Calculated properties

Compound, Space group, Case, Method, Remark, Result, measured
rhombohedral Ni4SrO8, R-3m, -, OFR2, -, density of electronic states g(E) within roughly 0.4 eV on either side of the Fermi level 0.564 states/eV per atom; spin polarisation near the Fermi level 56.22 %; highest spin magnetic moment among all atomic sites 1.094 μB, -
monoclinic MnAsSe, P21/c, -, HSE06, -, density of electronic states g(E) within roughly 0.4 eV on either side of the Fermi level 0.286 states/eV per atom; spin polarisation near the Fermi level -13.73 %; highest spin magnetic moment among all atomic sites 2.210 μB, -
TiPd9Al2, P4/mmm, "neutral Pd-on-Al antisite, 48-atom cell", r2SCAN, -, density of electronic states g(E) within roughly 0.4 eV on either side of the Fermi level 0.686 states/eV per atom, -
rhombohedral Cu3WMo3YO12, R-3, -, HSE03, -, density of electronic states g(E) within roughly 0.4 eV on either side of the Fermi level 0.397 states/eV per atom, -
Ca2Ir4NiP3, P-4m2, "neutral Ca vacancy, 30-atom cell", r2SCAN+rVV10, -, density of electronic states g(E) within roughly 0.4 eV on either side of the Fermi level 0.528 states/eV per atom, -
orthorhombic ordered Ta0.5Nb0.5Ni, Imma, -, PBEsol, -, "density of electronic states g(E) within roughly 0.4 eV on either side of the Fermi level 0.629 states/eV per atom; Voigt–Reuss–Hill shear modulus 76.22 GPa; Hill Young's modulus EH 205.0 GPa; frequency of the highest optical mode at Γ in the computed cell 240.5 cm⁻¹; E_mix (ref. TaNi and NbNi, both P4/nmm) 0.494 meV per atom; Poisson's ratio (Voigt–Reuss–Hill average) 0.345", -
Sr2Ir5Ge4, Fmmm, "neutral Ir vacancy (site 1 of 3), 33-atom cell", HSE06, -, density of electronic states g(E) within roughly 0.4 eV on either side of the Fermi level 0.296 states/eV per atom, -
Pt7Cu, Fm-3m, "Co substituting for Cu, 1 in 4", AM05, -, density of electronic states g(E) within roughly 0.4 eV on either side of the Fermi level 1.212 states/eV per atom; spin polarisation near the Fermi level -11.25 %; total spin magnetic moment of the cell 4.184 μB; highest spin magnetic moment among all atomic sites 2.170 μB, -
CrB-type NbB, -, "Mg_Nb center, 1-in-14 replacement", PBEsol, -, density of electronic states g(E) within roughly 0.4 eV on either side of the Fermi level 0.269 states/eV per atom, -
orthorhombic AgPt, Pmmn, "Pb_Ag center, 1-in-16 replacement", OFR2, -, density of electronic states g(E) within roughly 0.4 eV on either side of the Fermi level 0.450 states/eV per atom, -
tetragonal AgNi3Ca2Sb4, P-4m2, "Va_Sb[0] center (site 2 of 3), 30-atom simulation cell", r2SCAN, -, density of electronic states g(E) within roughly 0.4 eV on either side of the Fermi level 0.517 states/eV per atom, -
tetragonal ZrCo2Si2, I4/mmm, "Ir_Co center, 10% Ir substitution", r2SCAN+rVV10, -, density of electronic states g(E) within roughly 0.4 eV on either side of the Fermi level 0.470 states/eV per atom, -
monoclinic Bi3CoMn2S6, C2/m, -, optB86b-vdW, -, density of electronic states g(E) within roughly 0.4 eV on either side of the Fermi level 0.596 states/eV per atom; spin polarisation near the Fermi level -56.67 %; highest spin magnetic moment among all atomic sites 2.042 μB, -
rhombohedral Y8SiBi3Te4, R-3m, "Va_Te[0] center (site 1 of 2), 32-atom simulation cell", HSE06, -, density of electronic states g(E) within roughly 0.4 eV on either side of the Fermi level 0.379 states/eV per atom, -
B20 FeGe, P213, -, r2SCAN+rVV10, -, density of electronic states g(E) within roughly 0.4 eV on either side of the Fermi level 0.632 states/eV per atom; spin polarisation near the Fermi level -44.65 %; highest spin magnetic moment among all atomic sites 2.271 μB, "ordered moment 1 μB (cubic B20, for Fe, quoted from earlier work)"
bcc Ta, -, "Sc_Ta center, 1-in-32 replacement", r2SCAN+SOC, -, density of electronic states g(E) within roughly 0.4 eV on either side of the Fermi level 1.304 states/eV per atom, -
hexagonal Al3Ag2La, P6/mmm, "Al_Ag[0] center, 36-atom simulation cell", PBEsol, -, density of electronic states g(E) within roughly 0.4 eV on either side of the Fermi level 0.352 states/eV per atom, -
Ba2NiSbO6, I4/mmm, -, optB88-vdW, "doubtful: the average over energy may be far from the value at the Fermi level itself, and can even change the other way", density of electronic states g(E) within roughly 0.4 eV on either side of the Fermi level 0.308 states/eV per atom, -
rhombohedral Al4PtRu3, R-3m, "Ru_Al[0] center (8-fold site), 32-atom simulation cell", MGGAC, -, density of electronic states g(E) within roughly 0.4 eV on either side of the Fermi level 0.407 states/eV per atom, -
orthorhombic Pt5Cr, Amm2, "Ni_Cr center, 1-in-6 replacement", r2SCAN, -, density of electronic states g(E) within roughly 0.4 eV on either side of the Fermi level 1.244 states/eV per atom; spin polarisation near the Fermi level -11.22 %; total spin magnetic moment of the cell 0.712 μB; highest spin magnetic moment among all atomic sites 3.240 μB, -
cubic Co7Zr4Ge6, Im-3m, -, r2SCAN+rVV10, "doubtful: a missing or small moment may come from starting with too little spin, or none", density of electronic states g(E) within roughly 0.4 eV on either side of the Fermi level 0.528 states/eV per atom, -
rhombohedral CoMn3Si4, R3, "Ni_Co center, 1-in-4 replacement", r2SCAN, -, density of electronic states g(E) within roughly 0.4 eV on either side of the Fermi level 0.489 states/eV per atom; spin polarisation near the Fermi level -49.26 %; total spin magnetic moment of the cell 24.18 μB; highest spin magnetic moment among all atomic sites 2.229 μB, -
tetragonal La8Ge5As, I-4, "Va_La[0] center (site 2 of 2), 28-atom simulation cell", HSE06, -, density of electronic states g(E) within roughly 0.4 eV on either side of the Fermi level 0.382 states/eV per atom, -
tetragonal Cr2YbSi2, I4/mmm, "Zr_Yb center, 1-in-5 replacement", PBEsol+SOC, 4f moments left out, density of electronic states g(E) within roughly 0.4 eV on either side of the Fermi level 0.833 states/eV per atom; total spin magnetic moment of the cell 3.154 μB; highest spin magnetic moment among all atomic sites 0.384 μB; largest orbital moment magnitude on any atom 0.003 μB, -
Mo2CSi, P-6m2, -, LDA, -, density of electronic states g(E) within roughly 0.4 eV on either side of the Fermi level 0.495 states/eV per atom, -
LaYGeSe, R3m, "Si substituting for Ge, 1 in 7", HSEsol, "doubtful: the average over energy may be far from the value at the Fermi level itself, and can even change the other way", density of electronic states g(E) within roughly 0.4 eV on either side of the Fermi level 0.195 states/eV per atom, -
triclinic Sn3Au5In6Ag, P1, "Ga_In center (site 1 of 6), 1-in-12 replacement", PBEsol, -, density of electronic states g(E) within roughly 0.4 eV on either side of the Fermi level 0.341 states/eV per atom, -
tetragonal Al2NbTi, P4/mmm, "Ta_Nb center, 1-in-8 replacement", AM05, -, density of electronic states g(E) within roughly 0.4 eV on either side of the Fermi level 0.628 states/eV per atom, -
Ta2WSe2Te4, P3m1, "As substituting for Se (site 1 of 2), 1 in 8", rev-vdW-DF2, "doubtful: the cells may differ in a second way, such as a distortion that only some of them made, so their differences needn't come from the stated change", density of electronic states g(E) within roughly 0.4 eV on either side of the Fermi level 0.598 states/eV per atom, -
orthorhombic SnMnCuSe4, Imma, -, PBEsol, -, density of electronic states g(E) within roughly 0.4 eV on either side of the Fermi level 0.386 states/eV per atom; spin polarisation near the Fermi level -4.26 %; highest spin magnetic moment among all atomic sites 3.068 μB, -
trigonal Nb2Ta3TiC3, P3m1, "Ta_Nb[0] center (site 1 of 2), 36-atom simulation cell", HSE06, -, density of electronic states g(E) within roughly 0.4 eV on either side of the Fermi level 0.334 states/eV per atom, -
monoclinic Au3SrGe, C2/m, "Sr_i[0] center, 30-atom simulation cell", PBEsol, "doubtful: the average over energy may be far from the value at the Fermi level itself, and can even change the other way", density of electronic states g(E) within roughly 0.4 eV on either side of the Fermi level 0.378 states/eV per atom, -